DFT results

| Formula | Space group | System | Method | Remark | Result | expt. |
|---|---|---|---|---|---|---|
| ordered In$_{0.5}$Ga$_{0.5}$N | P3m1, #156 | uniaxial strain ε = -1% along [0001] | r2SCANh | - | calculated E$_{g}$^dir 1.417 eV; E$_{strained}$ − E$_{unstrained}$ 1.115 meV/atom; σ (uniaxial, tension positive) -2.783 GPa | In0.5Ga0.5N (alloy, wurtzite, P63mc): band gap = 1.75 eV (film, 295 K, optical absorption) |
| Co2 Ge2 Ni1 | R3m, #160 | +1.6% strain along [11$\bar{2}$0], no Poisson relaxation | GGA-PBEsol | without LO-TO splitting | maximum zone-center phonon frequency (no LO-TO splitting) 274 cm-1 | - |